First-principles data

In$_{2}$NiZr$_{6}$ in #189 by HSE => ΔH$_{f}$ -0.31 eV atom⁻¹
VAuAl in P63/mmc by SevenNet-l3i5 (machine-learned potential) (remark: not the ground state) => volume per atom 15.3 Å³ per atom
InCo$_{2}$Y$_{2}$ in #71, using the Y$_{2}$Ir$_{2}$In cell parameters by r²SCAN (remark: without LO-TO splitting) => ω$_{max}$(Γ) 266 1/cm
Bi$_{2}$Mg$_{2}$Ba in #139 by GGA-PBEsol => frequency of the lowest Γ-point optical mode (negative values denote imaginary frequencies) 52.71 1/cm
Pt3Al in Pm-3m by PET-OMAD-S (machine-learned potential) (remark: without LO-TO splitting) => ω$_{max}$(Γ) 214 1/cm
BAl$_{6}$P$_{6}$As in #160 by LDA (remark: doubtful: it includes the strain energy of another functional's geometry) => ΔH$_{f}$ -0.42 eV atom⁻¹
V2WMo in Fm-3m, at 1.5 GPa by LAK => electronic density of states near the Fermi level (within about 0.2 eV) 0.869 states/eV per atom, average Fermi velocity 5.332 10⁵ m/s
ordered Mg$_{0.4}$Cd$_{0.6}$S$_{0.4}$Te$_{0.6}$ in #44 by LDA => calculated bandgap energy 0.67 eV
Ag$_{3}$LiPd$_{2}$Y$_{6}$ in #107 by r²SCAN => electronic density of states near the Fermi level (within about 0.4 eV) 0.687 states/eV per atom
Pb$_{2}$Cd$_{3}$STe$_{4}$ in #160 by r²SCAN => average electron effective mass 0.49 m0
CaAgP in P63/mmc by GGA-PBEsol => frequency of the lowest Γ-point optical mode (negative values denote imaginary frequencies) 23.82 1/cm, average lattice thermal conductivity at room temperature 2.373 W/m-K, basal-plane (⊥ c) lattice thermal conductivity at room temperature 2.551 W/m-K, κ$_{L}$,c(300 K) 2.016 W/m-K, isotopically pure lattice thermal conductivity κ$_{pure}$ at room temperature, averaged over x, y and z 2.384 W/m-K
BaFeAsO6 in P312 by GW (G₀W₀@r2SCAN) (remark: not the ground state) => calculated bandgap energy 2.36 eV
HfIr7 in Fm-3m by r²SCAN => electrical resistivity at 300 K 9.3 μΩ·cm
MgNaRbSe$_{2}$ in #119 by HSE => calculated bandgap energy 2.90 eV
Sr$_{2}$SeH$_{2}$ in #139 by BEEF-vdW => frequency of the lowest Γ-point optical mode (negative values denote imaginary frequencies) 84.53 1/cm
Si2GeSn in P3m1 by SCAN+rVV10 => electronic density of states near the Fermi level (within about 0.2 eV) 0.092 states/eV per atom
Ti$_{2}$LaKO$_{6}$ in #12 by MACE-MPA-0 (machine-learned potential) => ΔH$_{f}$ -3.17 eV atom⁻¹
SrTe in #194, uniaxial strain ∥ [11-20]: -1.2% by r²SCAN => calculated bandgap energy 2.22 eV; vs experimental value: unstrained SrTe (Fm-3m): smallest direct gap 3.6 eV (optical spectroscopy)
Cu2MnSiSe4 in I-42m, -0.8% biaxial strain in the (001) plane by M06-SX => net magnetic moment μ 0.62 μB per atom
Hg$_{2}$Ca$_{3}$P$_{4}$ in #12 by r²SCAN => mean distance between the mercury site and the 4 closest atoms 2.664 Å
Cd6Zn2SSe7 in P3m1 by GGA-PBEsol => volume per atom 26.2 Å³ per atom
MgZn3Se4 in P-43m by GGA-PBEsol => hole effective mass (harmonic mean over directions) 0.275 m0, modulus of rigidity (Hill average) 23.85 GPa, VRH Young's modulus 63.25 GPa, largest normal-mode wavenumber at the simulation cell's Brillouin-zone center 298.3 1/cm, ΔH$_{mix}$ relative to ZnSe (F-43m) and MgSe (F-43m) 12.61 meV per atom, Hill-averaged Poisson ratio 0.326
InKO$_{2}$ in #194, +1% (11-20) biaxial strain by r²SCAN (remark: without LO-TO splitting) => ω$_{max}$(Γ) 510 1/cm
LuCoPO in P4/nmm, -1.5% biaxial strain in the (001) plane by PBEsol+DMFT => largest persistent d-electron local moment in the paramagnet 0.256 Bohr magnetons, maximum equal-time d-shell moment 1.391 Bohr magnetons, QP mass enhancement 1.458